Ta3MnIr4 [Cmmm] / r2SCAN meta-GGA / volume per atom: 15.4 A^3/atom
hexagonal Sr3PtGa3Ge2 [P-62m] / MACE-MPA-0 (machine-learned potential) / volume per atom: 23.7 A^3/atom
tetragonal ScRh2Sn [P4/mmm] / r2SCAN+rVV10 / volume per atom: 16.3 A^3/atom
monoclinic MgMnBi2S4Br2 [C2/m] / HSE06 hybrid DFT (remark: not the ground state) / volume per atom: 24.1 A^3/atom
tetragonal RuCu8 [I4/mmm] / MACE-MPA-0 (machine-learned potential) / volume per atom: 12.3 A^3/atom
orthorhombic Ca2Bi2O7 [Imma] / r2SCAN meta-GGA / volume per atom: 14.2 A^3/atom
tetragonal Na2AgCl3 [I4/mmm] / HSE06 hybrid DFT / volume per atom: 22.3 A^3/atom
trigonal Mn2ZnO6 [P-31m] / r2SCAN meta-GGA / volume per atom: 9.6 A^3/atom
orthorhombic NbVAu [Cmmm] / PET-OMat-S (machine-learned potential) / volume per atom: 16.4 A^3/atom
corundum-type V2O3 [R-3c] / r2SCAN meta-GGA / volume per atom: 10.1 A^3/atom; vs lab value: volume 9.86 Å³/atom (diffraction)
monoclinic La3FeAu [C2/m] / r2SCAN meta-GGA / volume per atom: 29.1 A^3/atom
orthorhombic InGa2Sc3N6 [Amm2] / PET-OMat-S (machine-learned potential) / volume per atom: 13.2 A^3/atom